Q: What does r2SCAN meta-GGA give for Ti2TaVSi4 (titanium tantalum vanadium silicide) [Pmmm] (under uniaxial strain of -0.75% in the [010] direction)?
A: The volume is 14.3 Å³ per atom.

Q: What does DFT (PBEsol) give for K3NbO8 (potassium niobium oxide) [I-42m]?
A: The volume is 14.6 Å³ per atom.

Q: What does DFT (PBEsol) give for ordered LiCl0.25I0.75 [Cm] (P = 0.5 GPa)?
A: The volume is 27.7 Å³ per atom.

Task: estimate the PET-OMAD-S (machine-learned potential) result for α-NaS [P-62m].
Answer: volume 22.2 Å³ per atom
Experimentally, NaS (R-3m) has a volume of 26.23 Å³/atom (diffraction).

Task: estimate the DFT (PBE) result for BaSnZr2O6 (barium tin zirconium oxide) [P4/mmm].
Answer: volume 14.9 Å³ per atom

Task: estimate the DFT (PBE) result for KYCr2O6 (potassium yttrium chromium oxide) [P-6m2].
Answer: volume 11.8 Å³ per atom

Q: What does PBE+D3 give for LaCl3 (lanthanum chloride) [Fm-3m]?
A: The volume is 22.4 Å³ per atom.

Q: What does PET-OMAD-S (machine-learned potential) give for A15 Mo3Al (biaxial ε∥ = +1.2%, (001) plane)?
A: The volume is 15.1 Å³ per atom.

Q: What does DFT (PBEsol) give for LaAlO3 (lanthanum aluminum oxide) [I4/mcm] (P = 2 GPa)?
A: The volume is 10.7 Å³ per atom.
In experiments on LaAlO3 (Pm-3m) at ambient pressure, the volume is 11.08 Å³/atom (diffraction).

Q: What does DFT (PBE) give for Ca2PI [R-3m] (under uniaxial strain of +1.2% in the [11-20] direction)?
A: The volume is 30.3 Å³ per atom.
In experiments on unstrained Ca2PI (R-3m), the volume is 29.75 Å³/atom (diffraction).

Q: What does DFT (PBEsol) give for B1 NaBr (biaxial ε∥ = +4.5%, (001) plane)?
A: The volume is 28.0 Å³ per atom.
As measured, unstrained NaBr (Fm-3m) has a volume of 26.64 Å³/atom (diffraction).

Q: What does DFT (PBEsol) give for ordered Ba0.25Sr0.75F2 [C2/m]?
A: The volume is 16.8 Å³ per atom.

Q: What does DFT (PBE) give for In2GaAlN4 [Cm]?
A: The volume is 13.5 Å³ per atom.

Task: estimate the DFT (PBEsol) result for cubic perovskite LiBaF3.
Answer: volume 12.5 Å³ per atom

Task: estimate the DFT (PBE) result for anatase (TiO2) (P = 6 GPa).
Answer: volume 11.3 Å³ per atom
In experiments on TiO2 (I41/amd) at ambient pressure, the volume is 11.36 Å³/atom (diffraction).

Task: estimate the DFT (PBEsol) result for GaAlAsSb [P3m1] (+2% biaxial strain in the (0001) plane).
Answer: volume 26.5 Å³ per atom

Task: estimate the DFT-LDA result for ZnGeN2 [P3m1] (under uniaxial strain of +1.6% in the [11-20] direction).
Answer: volume 11.4 Å³ per atom
Experiment gives unstrained ZnGeN2 (Pna21) a volume of 11.40 Å³/atom (diffraction).

Q: What does DFT-LDA give for MgAl2 intermetallic [P-3m1]?
A: The volume is 17.7 Å³ per atom.

Q: What does DFT (PBE) give for LaOCl [P4/nmm]?
A: The volume is 20.1 Å³ per atom.
Experimentally, LaOCl (P4/nmm) has a volume of 19.47 Å³/atom (293 K, diffraction).

Task: estimate the DFT (PBE) result for CdZnS2 [Ima2].
Answer: volume 23.0 Å³ per atom

Q: What does PET-OMat-S (machine-learned potential) give for SnSi3 [P-4m2]?
A: The volume is 23.8 Å³ per atom.

Task: estimate the GFN1-xTB (tight binding) result for WS2 (tungsten sulfide) [P63/mmc] (biaxial ε∥ = -0.8%, (0001) plane).
Answer: volume 16.9 Å³ per atom
In the lab, unstrained WS2 (P63/mmc) shows a volume of 17.68 Å³/atom (diffraction).

Task: estimate the DFT (PBE) result for cubic SrSnO3.
Answer: volume 13.9 Å³ per atom
As measured, SrSnO3 (Pnma) has a volume of 13.13 Å³/atom (diffraction).

Task: estimate the PBEsol+D3 result for SiO2 [P6222].
Answer: volume 13.7 Å³ per atom
Experiment gives it a volume of 13.23 Å³/atom (diffraction).